Calculated properties

TaNbVC2N (Pm) was studied in PBEsol, where its volume equals 10.8 Å³/atom.
GaSc2N3 (P-3m1, no. 164) was studied in LDA, where its computed band gap equals 0.72 eV.
Within PBEsol, the Ru2VTa(110) surface (P4/mmm, no. 123) (4.1 Å thick film) is found to have a surface energy of 2.83 J/m2.
ZnTe (F-43m, no. 216) was studied in HSE06, where its computed smallest direct gap equals 1.996 eV. When it is measured, the band gap is 2.26 eV (298 K).
Within PBE, the CuAl(10-10) surface (R-3m, no. 166) (4.8 Å thick film) is found to have a mean distance to the nearest neighbour of 2.491 Å, a distance between the film's outermost nuclei of 4.091 Å and a shortest distance between two atoms of 2.479 Å.
The (001) surface of PdTe2 (Pa-3) (10.2 Å film) was studied in PBEsol (remark: doubtful: it includes the strain energy of another functional's geometry), where its surface energy equals 0.48 J/m2.
Within r2SCAN, a neutral O vacancy (site 3 of 8) in CdZn3O4 (P3m1) (48-atom cell) is found to have a mean outward shift of the defect site's first shell of neighbours of -0.184 Å and a largest shift of a host atom of 0.342 Å.
the PdIrGe2(010) surface (Pmc2_1, no. 26) (6.2 Å thick film) was studied in r2SCAN, where its mean distance to the nearest neighbour equals 2.449 Å, its distance between the film's outermost nuclei equals 4.953 Å and its shortest distance between two atoms equals 2.435 Å.
Be3La2As4 (P-6m2) was studied in PBE, where its volume equals 24.5 Å³/atom.
The Nb_Ti defect in Ti2SiGe (Cmmm, no. 65) (25% Nb substitution) was studied in PBE, where its density of states within about 0.4 eV of the Fermi level equals 0.610 states/eV per atom.
Within PBEsol, TiHfO4 (C2, no. 5) is found to have a volume of 12.6 Å³/atom.
Within WC, In3AlP4 (P-43m, no. 215) (remark: doubtful: it includes the strain energy of another functional's geometry) is found to have an energy of mixing from AlP and InP in the F-43m structure of 6.798 meV/atom.
Within PET-OMat-S (machine-learned potential), the V_Sb⁰ defect (next to 1 Al and 3 Ga) in AlGa3InSb5 (Cm, no. 8) (30-atom cell, μi = μi(pure element)) is found to have a formation energy of 2.63 eV.
The Li_Ag⁰ defect in AgLi3 (Fm-3m, no. 225) (32-atom host supercell) was studied in r2SCAN, where its mean outward shift of the defect site's first shell of neighbours equals 0.080 Å and its largest shift of a host atom equals 0.080 Å.
Within PBEsol, Al substituting for Si (site 1 of 4) in Si4CGe3 (R3m) (25% Al) is found to have a density of states within about 0.4 eV of the Fermi level of 0.211 states/eV per atom.
Within rev-vdW-DF2, a two-dimensional crystal of FeOCl (Pmmn, no. 59) (number of layers: 1) (remark: not the ground state) is found to have a net magnetic moment of 1.32 μB/atom.
InSi9C10 (Pm, no. 6) (dopants on nearby sites) was studied in PET-OMat-S (machine-learned potential), where its interaction energy of the pair (negative for attraction) equals -0.184 eV.
The (010) surface of Ti3CN2 (Immm) (4.2 Å film) was studied in optB88-vdW, where its computed band gap equals 0.00 eV.
Within WC, the Mn_Cu defect (site 1 of 2) in famatinite-type Cu3AsSe4 (1 out of 12) (remark: doubtful: it includes the strain energy of another functional's geometry) is found to have a substitution energy of -0.34 eV.
the TiZrO4(100) surface (P2_1, no. 4) (9.9 Å thick film) was studied in PBEsol, where its computed band gap equals 2.56 eV. In the lab, bulk TiZrO4 (alloy, Pbcn) shows a band gap of 3.65 eV (diffuse reflectance at room temperature).
Within PBE+D3(BJ), the rock-salt ZnO(110) surface (9.1 Å thick film) is found to have an electron affinity of 5.10 eV. Measurements on ZnO (wurtzite, P63mc) find an electron affinity of 4.35 eV.
The (001) surface of TiGeSi (C2/c) (8.6 Å film) was studied in PBEsol, where its mean distance to the nearest neighbour equals 2.540 Å, its distance between the film's outermost nuclei equals 6.844 Å and its shortest distance between two atoms equals 2.458 Å.
A sheet of CdCl2 (R-3m) (1 layer) was studied in r²SCAN+D4, where its ionization energy equals 8.37 eV.
Within LDA, the (100) surface of HfO2 (P42/nmc) (9.0 Å film) is found to have an electron affinity of 2.25 eV. When HfO2 (phase not stated) is measured, the electron affinity is 2.5 eV.